DFT results

Co4Sn3Ge3Te6 [R-3] by r2SCAN -> energy of formation -0.17 eV/atom
CsCl-type LaIn, spin-orbit: if heavy by r2SCAN with the coupling to phonons -> Sommerfeld coefficient γ in r2SCAN, with any correction for spin-orbit coupling 2.45 mJ/(mol K²)
Li2Sc2MgTi2B12 [R3m] by r2SCAN with the coupling to phonons -> Sommerfeld coefficient γ in r2SCAN 13.21 mJ/(mol K²)
niobium(IV) fluoride (NbF4) [I4/mmm] by Boltzmann equation in r2SCAN+rVV10 -> share of the lattice thermal conductivity that is tunnelling between modes at 300 K by the Boltzmann equation in r2SCAN 12.00 %, ratio of the lattice thermal conductivity in r2SCAN with dispersion forces at 300 K in the best direction to that in the worst 3.2, mean width of the phonons, as a share of their frequency, in r2SCAN with dispersion forces at 300 K 5.4 %
Cs2GeO3 [C2/m] by r2SCAN -> net moment 0.00 μB/atom
K2MnV2O7 [C2/c] by r2SCAN+rVV10 -> density 3.39 g/cm³, energy above competing phases -3 meV/atom, cohesive energy 5.42 eV/atom
half-Heusler FeZrTe by PBEsol -> bulk modulus 153 GPa
ZnHf4Se8 [P3m1] by r2SCAN+rVV10 -> net moment 0.00 μB/atom
MgAl2SiAs4 [I-4] by HSE06 -> calculated least direct gap 1.85 eV, calculated band gap with spin-orbit coupling 1.71 eV, density 3.64 g/cm³, energy above competing phases 35 meV/atom
BaLaGaO4 [P2_12_12_1] by r2SCAN -> net moment 0.00 μB/atom
CdZnS2 [I-42d] by r2SCAN+rVV10 -> energy of formation -0.87 eV/atom
LiAgSn2Si3As6 [I222], temperature: 300, bands: hse06, carriers: holes, doping: 19 by strained cells' stresses (r2SCAN+rVV10) -> longitudinal modulus, as AMSET was given it 75 GPa
Zn2Be11S12 [C2] by HSE06 -> calculated least direct gap 2.57 eV
Sr4IrIn [C2/c] by r2SCAN -> net moment 0.00 μB/atom
bismuth monoselenide (BiSe) [Fm-3m] by r2SCAN -> volume 28.7 Å³/atom; vs measured: volume = 26.87 Å³/atom (diffraction)
Sr3YO4 [C2/m] by r2SCAN+rVV10 -> least plasma energy over polarisations 3.70 eV, ratio of the second-greatest to the greatest of the three principal plasma energies 0.93, share of sunlight that a flat surface absorbs 41 %, transmittance of daylight through a film 10 nm thick 97 %, plasmonic quality −ε1/ε2 at 633 nm 2.38, reflectance at 633 nm 67 %
Ba5Hf2W2O15 [P-3m1], temperature: 300 by Boltzmann equation in PET-MAD, on a structure that the potential relaxed and DFT didn't -> mean lattice thermal conductivity at 300 K by the Boltzmann equation in a learned potential 3.31 W/(m K), lattice thermal conductivity in its best direction at 300 K by the Boltzmann equation in a learned potential 3.92 W/(m K), lattice thermal conductivity in its worst direction at 300 K by the Boltzmann equation in a learned potential 2.07 W/(m K), ratio of the best direction's lattice thermal conductivity to the worst's at 300 K by the Boltzmann equation in a learned potential 1.90, mean lattice thermal conductivity with one isotope of each element at 300 K by the Boltzmann equation in a learned potential 3.37 W/(m K), mean width of the phonons, as a share of their frequency, at 300 K by the Boltzmann equation in a learned potential 1.90 %
RbCrVO3F3 [P2_1/m] by HSE06 (remark: the magnetic order is undecided) -> net moment 0.33 μB/atom
Ti4ZnC3 [P6_3/mmc] by r2SCAN -> energy of formation -0.83 eV/atom
Mg2Cd2SeS3 [R3m], (11-23) surface by r2SCAN (remark: may be polar) -> surface energy 0.64 J/m2
Cu2Se [P43212] by r2SCAN+rVV10 -> volume 16.1 Å³/atom; vs measured: Cu2Se (F-43m): volume = 16.60 Å³/atom (diffraction)
CaMgSn3O8 [P6_3mc] by HSE06 -> calculated band gap 3.84 eV
SrZn2Sb2 [Pnma], temperature: 300, bands: hse06, carriers: holes, doping: 19 by AMSET without the carriers' screening of phonons (r2SCAN's bands fitted to HSE06's, with spin-orbit coupling) -> Seebeck coefficient with 10¹⁹ holes per cm³ at 300 K by AMSET 205 μV/K, peak power factor with holes at 300 K by AMSET 5.4 μW/(cm K²), peak power factor with holes at 300 K by AMSET along the best axis 9.3 μW/(cm K²), ratio of the best axis's peak power factor with holes at 300 K by AMSET to the worst axis's at that doping 1.3, peak figure of merit with holes at 300 K for an assumed lattice 0.12
Pb2TiVO6 [I4mm] by r2SCAN+U -> volume 13.5 Å³/atom